Computed values

1. CuAlO₂ in I4̄m2: DFT-r2SCAN atomic volume 12.5 Å3/atom [measured: CuAlO2 (R-3m): volume = 10.04 Å³/atom (diffraction)]
2. LiCo2InS4 in P-3m1, transition: Néel: r²SCAN+rVV10 fit to orders Curie–Weiss temperature ΘCW from exchange parameters fitted to magnetic orderings -807 K